Calculated properties

[DD-RSH-CAM] AuSbS2 [P-1]: calculated E_gap = 1.62 eV
[HSE06 hybrid DFT] In8PAs7 [R3m]: calculated smallest direct gap = 0.459 eV
[HSE06 hybrid DFT] MgSO4 [I-4], -1% uniaxial strain along [001]: volume per atom = 17.5 Å3/atom; vs measured: unstrained MgSO4 (Pnma): volume = 11.30 Å³/atom (4 K, diffraction)
[r2SCAN meta-GGA] TiWSi [I4mm]: formation energy from the elements = -0.33 eV per atom
[PET-MAD-S 1.6 (machine-learned potential)] MgZn2S2Se [I-4m2], +1.5% [110]/[001] shear strain: strain-induced change in total energy = 0.571 meV atom⁻¹, shearing stress (τ) = 0.566 GPa
[LC-ωPBE+SOC] Sr2PtTeO6 [C2/m]: calculated E_gap = 8.67 eV
[SevenNet-0 (machine-learned potential)] Pb4SSe2Te [R3m], at 4 GPa (remark: without LO-TO splitting): highest optical phonon frequency at Γ = 198 cm^-1
[r2SCAN meta-GGA] Cu3O [P-31m], at 12 GPa: cell parameter a = 4.607 Å, cell length c = 4.374 Å, density = 8.536 g/cm^3, nearest-neighbor distance averaged over all atoms = 2.017 Å, shortest O–neighbor distance in the first coordination shell = 2.017 Å, maximum first-shell bond length around oxygen = 2.017 Å
[PET-MAD-S 1.6 (machine-learned potential)] SrCaBeP2 [Cmc21]: formation energy from the elements = -1.10 eV per atom
[DFT-LDA] Zn2SiO4 [I-42m]: volume per atom = 11.8 Å3/atom; vs measured: Zn2SiO4 (R-3): volume = 12.46 Å³/atom (diffraction)
[SCAN] V2Pd [P4/nmm], at 6 GPa: density of states within about 0.2 eV of the Fermi energy = 0.844 states/eV per atom
[DFT (PBEsol)] 4H-ZnS [P6_3mc], uniaxial strain ∥ [0001]: -0.8%: lowest zone-center optical phonon frequency (negative if imaginary) = 56.41 cm^-1, average lattice thermal conductivity at 300 K = 34.51 W/m·K, lattice thermal conductivity perpendicular to the c axis at 300 K = 35.25 W/m·K, c-axis lattice thermal conductivity at 300 K = 33.02 W/m·K, direction-averaged lattice contribution to the thermal conductivity at 300 K with every element isotopically pure = 39.05 W/m·K; vs measured: unstrained ZnS (phase not stated): thermal conductivity = 27.2 W/(m K) (293 K); unstrained ZnS (wurtzite, P63mc): thermal conductivity = 27 W/(m K) (in the basal plane); unstrained ZnS (zincblende, F-43m): thermal conductivity = 0.26 W/(cm K), or 26 W/(m K) (300 K)
[AM05] CsLiZrBr4Cl2 [C2]: volume per atom = 36.7 Å3/atom
[DFT (PBEsol)] Zr2RuZn2 [I4/mmm] (remark: without LO-TO splitting): highest optical phonon frequency at Γ = 219 cm^-1
[DFT-LDA] Ga4PAsSb2 [Pmm2] (remark: doubtful: the gap is so narrow that the bands may be inverted): harmonic mean of the directional hole effective masses = 0.048 m₀
[DFT (PBEsol)] GaScGe2O7 [C2]: formation energy from the elements = -2.18 eV per atom
[DFT (PBEsol)] Sc6WO12 [R-3], +1.8% [1-100]/[0001] shear strain: lowest zone-center optical phonon frequency (negative if imaginary) = 129.3 cm^-1
[r2SCAN meta-GGA] Pd2InSn [P4/mmm], at the lattice parameters of Pd2InAl: nearest-neighbor distance averaged over all atoms = 2.742 Å, average of the 8 shortest interatomic distances from the Sn site = 2.752 Å
[AM05+U] Mg2CdS3 [Cc]: calculated E_gap = 2.53 eV
[r2SCAN+SOC] Ta2WNb2 [I4mm]: volume per atom = 17.5 Å3/atom
[HSE06 hybrid DFT] PdSnBi2 [Cmmm], at the lattice parameters of PdSnSb2 (remark: without LO-TO splitting): highest optical phonon frequency at Γ = 192 cm^-1
[MACE-MPA-0 (machine-learned potential)] Ti4NbCo [P4/mmm], +4.5% [001]/[100] shear strain: strain-induced change in total energy = 3.046 meV atom⁻¹, shearing stress (τ) = 1.412 GPa
[DFT (PBEsol)] CaAu2AlS4 [I-42m] (remark: without LO-TO splitting): highest optical phonon frequency at Γ = 430 cm^-1
[RPA@r2SCAN] Ag2CuPS4 [I-4]: formation energy from the elements = -0.35 eV per atom